First-principles data

Compound	Space group	System	Method	Remark	Result	measured
WAs2 (tungsten arsenide)	No. 12	-	DFT-r2SCAN	-	cell parameter a 9.080 Å; lattice constant b 3.351 Å; lattice parameter c 7.716 Å; calculated density 10.84 g/cc; average distance from each atom to its closest neighbor 2.544 Å; lattice angle β of the conventional cell 119.4 deg	a = 9.085, b = 3.318, c = 7.69 Å (powder, X-ray diffraction, on the paper's own axes)
ICl3	No. 2	P = 1.5 GPa	r2SCAN+D3(BJ)	-	theoretical direct gap Eg,dir 1.762 eV	-
Sr3NiBi2O9	P-3m1	-	DFT-r2SCAN	-	ΔHf -1.87 eV/atom	-
SiSbTe3	No. 1	-	r2SCAN+rVV10	-	electronic density of states near the Fermi level (within about 0.4 eV) 0.354 states/eV per atom; relative energy vs. the Cm ordering with 33% heteroatomic pairs -4.840 meV atom⁻¹	-
In2Te3 (indium telluride)	No. 43	-	DFT-PBEsol	-	ΔHf -0.17 eV/atom	In2Te3 (F-43m): formation enthalpy = -191.7 kJ/mol
intermetallic Au2Ag3	No. 166	-	EAM (force field)	-	lowest q = 0 optical phonon frequency ν_opt (minus sign if imaginary) 32.25 cm^-1	-
C6H10ClNPbS2	No. 2	-	PET-OMAD-S+D3(BJ) (machine-learned potential)	-	lowest q = 0 optical phonon frequency ν_opt (minus sign if imaginary) 29.79 cm^-1	-
β-MgMoO4	No. 12	+3% uniaxial deformation along [100]	DFT-PBEsol	doubtful	hole conductivity effective mass (directional harmonic mean) 5.859 m_0	-
MoPd3Si5 (molybdenum palladium silicide)	No. 156	-	DFT-r2SCAN	-	bulk modulus B0 143 GPa	-
intermetallic PtTi4Al5	No. 83	[001] axis strained by +2.4%, remaining dimensions unchanged	r2SCAN-L	-	electronic density of states near the Fermi level (within about 0.2 eV) 0.598 states/eV per atom; energy difference ΔE with respect to the unstrained lattice 3.938 meV atom⁻¹; uniaxial tensile stress (negative in compression) 3.714 GPa	-
Zn8S5Se2Te	P3m1	-1.5% biaxial strain in the (0001) plane	DFT-r2SCAN	-	mean atomic volume 20.9 Å³/atom	-
intermetallic Ta4CoAl3	No. 8	-	DFT-r2SCAN	-	electronic density of states near the Fermi level (within about 0.2 eV) 0.493 states/eV per atom; spin polarization near the Fermi level -7.45 %; highest spin moment of any atom 1.914 Bohr magnetons	-
AuAlSe2 (gold aluminum selenide)	No. 166	-	B1WC	-	mean atomic volume 22.3 Å³/atom	-
PdCo2PtGe2 (palladium cobalt platinum germanide)	No. 38	P = 4.5 GPa	vdW-DF2	-	total magnetic moment per atom 0.00 μB per atom	-
intermetallic Zr2VW3	No. 123	-	DFT-HSE06	-	theoretical energy band gap 0.00 eV	-
NaHSe	No. 99	-	M06-HF	doubtful: differences from other cells or methods may come from unequal k-meshes, smearings or other settings	optical transition energy (median) 12.06 eV	-